Simulation summary

SnPb (No. 225)
functional: DFT (PBEsol)
cell volume per atom: 30.1 A^3/atom

ScAlZrO5 (No. 38), at a pressure of 6 GPa
functional: DFT (r2SCAN)
length of lattice vector a: 10.25 angstrom
b: 3.759 angstrom
lattice constant c: 9.944 angstrom
ρ: 4.216 g cm⁻³
mean distance to the closest neighbouring atom: 1.939 angstrom
mean distance between the scandium site and the 6 closest atoms: 2.073 angstrom

HfMoSe4 (No. 123)
functional: DFT (PBE)
net magnetization: 0.35 Bohr magnetons per atom

B2AsN (No. 115)
functional: DFT (r2SCAN)
cell volume per atom: 9.6 A^3/atom

ScGa2AlN4 (No. 35)
functional: DFT (LDA)
remark: doubtful: it includes the strain energy of another functional's geometry
enthalpy of formation: -1.12 eV/atom

Sc4GeO8 (No. 12)
functional: DFT (LDA)
computed Eg: 3.54 eV

ZnNi3O4 (No. 166), under biaxial strain of +2% in the (0001) plane, other dimensions fixed
functional: vdW-DF
largest on-site spin moment: 1.355 μB

ZnO (F-43m), +0.8% uniaxial strain along [111]
functional: PET-MAD-S 1.6+D3(BJ) (machine-learned potential)
remark: without LO-TO splitting
highest optical phonon frequency at Γ: 397 cm⁻¹
lab value: ZnO (P63mc): highest zone-centre phonon = 552 cm⁻¹ (the silent B1 mode, at 10 K, by inelastic neutron scattering, on a single crystal)

HfSSe (C2/m)
functional: PET-MAD-S 1.6+D3(BJ) (machine-learned potential)
remark: without LO-TO splitting
highest optical phonon frequency at Γ: 308 cm⁻¹

ScHf2TaO8 (No. 82), (001) in-plane biaxial strain of +1%
functional: rSCAN
electron effective mass m*: 1.75 m0

WMo (No. 65), (100) in-plane biaxial strain of +1%
functional: DFT (PBEsol)
lowest ω_opt(Γ) (< 0 if imaginary): 140.9 cm⁻¹

Ga3AlAs4 (No. 156), +1.2% axial strain in the [0001] direction
functional: DFT (r2SCAN)
cell volume per atom: 23.0 A^3/atom

h-BN, -3% axial strain in the [1-100] direction
functional: rev-vdW-DF2
average transverse strain: 0.252 %

Y2AlBN4 (No. 6)
functional: DFT (PBEsol)
remark: doubtful
mean electronic dielectric constant ε∞: 8.356
mean long-wavelength refractive index: 2.891

VNbO4 (No. 119), (100) in-plane biaxial strain of -0.5%
functional: DFT (PBEsol)
cell volume per atom: 11.9 A^3/atom

Ba2TiPbO6 (Fm-3m)
functional: DFT (PBE)
ρ: 7.121 g cm⁻³
mean distance to the closest neighbouring atom: 2.199 angstrom
length of lattice vector a: 8.357 angstrom
mean distance between the lead site and the 6 closest atoms: 2.196 angstrom